Simulation summary

PF3 (space group Ama2), at 2 GPa; HSE06+D3(BJ); atomic volume 15.1 Å³ per atom
RbLaS2 (space group P-3m1); PET-OMAD-S (machine-learned potential); atomic volume 30.1 Å³ per atom; vs experimental value: RbLaS2 (R-3m): volume = 30.54 Å³/atom (293 K, diffraction)
Ag2Ga2GeO6 (space group #12), under 12 GPa; DFT-PBEsol; atomic volume 11.2 Å³ per atom
W4SiGe7 (space group #44); PET-OMAD-S (machine-learned potential); atomic volume 14.7 Å³ per atom
Mg3Hg2Te5 (space group #160); N12; atomic volume 33.9 Å³ per atom
TeO2 (space group #135); r²SCAN+D4; atomic volume 16.2 Å³ per atom; vs experimental value: TeO2 (P41212): volume = 14.66 Å³/atom (diffraction)
Be3HgTe4 (space group #215), (110) plane strained biaxially by -1.5%; GFN1-xTB (tight binding); atomic volume 23.4 Å³ per atom
Au3VSSe3 (space group #160); DFT (r2SCAN); atomic volume 26.5 Å³ per atom
MgZn2SbS4 (space group #121); PET-OMat-S (machine-learned potential); atomic volume 23.7 Å³ per atom
BaCaO4 (space group #65); WC; atomic volume 14.3 Å³ per atom
Sr3BaO4 (space group #221); hybrid DFT (HSE06); atomic volume 18.2 Å³ per atom
Ti2W5 (space group #166); OFR2; atomic volume 15.7 Å³ per atom
LaAu2ZnSi (space group #119); DFT-PBEsol; atomic volume 19.8 Å³ per atom
Na2Ga2SSe3 (space group #5); DFT (r2SCAN); atomic volume 25.4 Å³ per atom
BaAuZnIn (space group #160); DFT-PBEsol; atomic volume 26.8 Å³ per atom
LaScO3 (space group #187); DFT-PBEsol; atomic volume 18.3 Å³ per atom; vs experimental value: LaScO3 (Pnma): volume = 13.31 Å³/atom (diffraction)
MgNb2Si2 (space group #127); DFT-PBEsol; atomic volume 15.8 Å³ per atom
RuZnGa2 (space group #123); GAM; atomic volume 14.4 Å³ per atom
La2PTe (space group #123); DFT (LDA); atomic volume 29.4 Å³ per atom
Zr3NiPdCuAl3 (space group #174); vdW-DF-C09; atomic volume 16.5 Å³ per atom
CsLiHfF6 (space group P312); DFT (LDA); atomic volume 17.0 Å³ per atom
Al3Ni2 (space group #71), (100) plane strained biaxially by -2%; PET-MAD-S 1.6 (machine-learned potential); atomic volume 12.7 Å³ per atom
B11 AgTi (space group #129); DFT (LDA); atomic volume 16.0 Å³ per atom; vs experimental value: AgTi (P4/mmm): volume = 17.17 Å³/atom (diffraction)
Ta2WTiC4 (space group #38); BEEF-vdW; atomic volume 11.2 Å³ per atom
Mg2Rh (space group #15); PET-OMAD-S (machine-learned potential); atomic volume 16.2 Å³ per atom
Ag9Pt (space group #123); GFN1-xTB (tight binding); atomic volume 18.7 Å³ per atom
RhScAl2S6 (space group #148); DFT (r2SCAN); atomic volume 18.6 Å³ per atom
Na2InGaH4 (space group #38), ε_[001] = +2.4%, uniaxial; PBEsol+D3; atomic volume 15.8 Å³ per atom
GeSiO4 (space group #17); r²SCAN+rVV10; atomic volume 14.8 Å³ per atom
WZ InP; DFT (r2SCAN); atomic volume 25.7 Å³ per atom; vs experimental value: InP (F-43m): volume = 25.03 Å³/atom (diffraction)
BaCaAuSb (space group #216); SCAN; atomic volume 30.7 Å³ per atom
Ba4SiGeO4Se4 (space group Pm); DFT-PBEsol; atomic volume 22.7 Å³ per atom